Calculated properties

[PBE] MgH2MoO5 (P-1): calculated widest gap near the Fermi level = 4.011 eV, calculated gap between filled and empty levels = 4.011 eV
[LDA] Ge3Si3N8 (Pm), Si_N^0 defect (site 8 of 8), 28 atoms/cell: calculated widest gap near the Fermi level = 2.225 eV, calculated gap between filled and empty levels = 0.000 eV
[PBEsol] NaAg3Li4S4 (P-43m), Pb substituting for Li (site 1 of 2), 12.5% Pb: calculated widest gap near the Fermi level = 0.875 eV, calculated gap between filled and empty levels = 0.000 eV
[HSEsol] Al2PAs (Cm): calculated widest gap near the Fermi level = 2.091 eV, calculated gap between filled and empty levels = 2.091 eV
[HSEsol] HgZnSiS4 (I-4): calculated widest gap near the Fermi level = 2.693 eV, calculated gap between filled and empty levels = 2.693 eV
[PBEsol] Zn2STe (P3m1), neutral Te vacancy (site 3 of 3), 36-atom cell: calculated widest gap near the Fermi level = 0.290 eV, calculated gap between filled and empty levels = 0.290 eV [experiment: undoped ZnS0.5Te0.5 (alloy): band gap 2.36 eV]
[PBE+rVV10L] GaAl3N4 (gallium aluminum nitride) (P-43m): calculated widest gap near the Fermi level = 3.383 eV, calculated gap between filled and empty levels = 3.383 eV [experiment: Al0.75Ga0.25N (alloy, wurtzite, P63mc): band gap 5.25 eV (film, 300 K, deep-UV photoluminescence)]
[PBE+D3] Mg3Ag2Te4 (magnesium silver telluride) (P-43m): calculated widest gap near the Fermi level = 1.079 eV, calculated gap between filled and empty levels = 1.079 eV
[HSE06@PBE] K2CdSe2O6 (R-3m): calculated widest gap near the Fermi level = 5.470 eV, calculated gap between filled and empty levels = 5.470 eV [experiment: band gap 4.77 eV (powder, UV-vis diffuse reflectance)]
[HSE06] Cs2AgAlCl6 (cesium silver aluminum chloride) (Fm-3m): calculated widest gap near the Fermi level = 3.675 eV, calculated gap between filled and empty levels = 3.675 eV
[HSE06] Cd3ZnSeTe3 (R3m): calculated widest gap near the Fermi level = 1.230 eV, calculated gap between filled and empty levels = 1.230 eV
[B3LYP] InGaAlP3 (P3m1): calculated widest gap near the Fermi level = 2.368 eV, calculated gap between filled and empty levels = 2.368 eV
[PBE] MgZnO2 (magnesium zinc oxide) (P-4m2), Va_Zn^0 defect, 32 atoms/cell: calculated widest gap near the Fermi level = 2.285 eV, calculated gap between filled and empty levels = 0.000 eV [experiment: Mg0.5Zn0.5O (alloy): band gap 4.5 eV (film, metastable solid solution)]
[revPBE] alpha-Si3N4 (P31c): calculated widest gap near the Fermi level = 4.699 eV, calculated gap between filled and empty levels = 4.699 eV [experiment: optical gap 5.6 eV (powder, diffuse reflectance edge)]
[PBEsol] Ga2AlAs3 (P21), Te substituting for As (next to 3 Al and 1 Ga), 1 in 12: calculated widest gap near the Fermi level = 0.665 eV, calculated gap between filled and empty levels = 0.000 eV
[PBE] CuZn2AlSe4 (copper zinc aluminum selenide) (I-42m), Pb_Al defect, 1 out of 4: calculated widest gap near the Fermi level = 0.242 eV, calculated gap between filled and empty levels = 0.000 eV
[PBE0@PBE] In3GaP4 (indium gallium phosphide) (Amm2): calculated widest gap near the Fermi level = 1.956 eV, calculated gap between filled and empty levels = 1.956 eV [experiment: In0.75Ga0.25P (P63mc): band gap 1.6 eV (nanostructure, 10 K, photoluminescence assigned to band-to-band emission)]
[HSE06] ZrSSe (P3m1), S_Se^0 defect (site 1 of 3), 36 atoms/cell: calculated widest gap near the Fermi level = 1.024 eV, calculated gap between filled and empty levels = 1.024 eV [experiment: undoped ZrSSe (alloy, P-3m1): band gap 1.32 eV (optical absorption)]
[PBE] CuPt-ordered GaAlAs2, Hg_Al defect, 1 out of 7: calculated widest gap near the Fermi level = 0.434 eV, calculated gap between filled and empty levels = 0.000 eV
[r2SCAN] SnSSe (P2_1/m), Al_Sn defect, 12.5% Al-doped: calculated widest gap near the Fermi level = 1.009 eV, calculated gap between filled and empty levels = 0.000 eV [experiment: SnSSe (alloy, P-3m1): band gap 1.59 eV (nanostructure, diffuse reflectance)]
[HSE06] GeSSe, freestanding sheet: calculated widest gap near the Fermi level = 0.785 eV, calculated gap between filled and empty levels = 0.785 eV
[PBE] YScTa2O8 (yttrium scandium tantalum oxide) (P2): calculated widest gap near the Fermi level = 4.126 eV, calculated gap between filled and empty levels = 4.126 eV
[PBEsol] W4Se7S, Sb_W defect (next to 6 Se) in a sheet, 25% Sb-doped (remark: doubtful): calculated widest gap near the Fermi level = 0.397 eV
[r2SCAN] SnSi7Ge8 (P1), Va_Si^0 defect (site 1 of 7), 32 atoms/cell: calculated widest gap near the Fermi level = 0.238 eV, calculated gap between filled and empty levels = 0.000 eV